Simulation summary

Au₅In (space group P6̄m2, No. 187) by PBEsol -> theoretical band gap 0.00 eV
MnPt5 (space group Cmmm), +2% biaxial strain in the (010) plane, other dimensions held by HISS -> theoretical band gap 0.00 eV
β-Sn (space group I41/amd), +2.4% biaxial strain in the (100) plane by HSE06 -> theoretical band gap 0.00 eV; vs experimental value: unstrained Sn (I41/amd): band gap = 0 eV (a metal, no gap)
Be₃CdZn₂S₆ (space group P3m1, No. 156) by GW (G0W0 from HSE06) -> theoretical band gap 3.48 eV
Ti₄CuAg (space group Cmmm, No. 65) by HISS+SOC -> theoretical band gap 0.00 eV
nitrous oxide (N₂O) (space group Pnma, No. 62), at 2 GPa by DD-RSH-CAM -> theoretical band gap 10.75 eV
YMn2Ge2 (space group I4/mmm) by HSE06 -> theoretical band gap 0.00 eV
BaBi₂O₄ (space group R3̄m, No. 166) by rVV10 -> theoretical band gap 2.24 eV
Rb₂AuInBr₄ (space group P2/m, No. 10) by PBEsol -> theoretical band gap 2.28 eV
CdHg4SSe4 (space group I-4m2) by r2SCAN -> theoretical band gap 0.00 eV
ZrSnPt₃Se₁₀ (space group P3m1, No. 156) by r2SCAN+rVV10+SOC -> theoretical band gap 0.00 eV
LaMn₂AlGaGe (space group P4mm, No. 99) by HSE06 (remark: doubtful: it relaxed to a cell whose proportions differ from the given one's by over 8%) -> theoretical band gap 0.00 eV
Rh₆Al₂B (space group Fm3̄m, No. 225) by HSE06 -> theoretical band gap 0.00 eV
TiIrGe (space group P6̄m2, No. 187), +1.5% uniaxial strain along [0001], other dimensions held by PBEsol -> theoretical band gap 0.00 eV; vs experimental value: unstrained TiIrGe (Pnma): band gap = 0 eV (a metal, no gap)
FrCs₃Br₄ (space group Cmmm, No. 65) by B1WC -> theoretical band gap 5.43 eV
Mg₃Hg₅S₅Te₃ (space group P3m1, No. 156) by M06-2X -> theoretical band gap 2.00 eV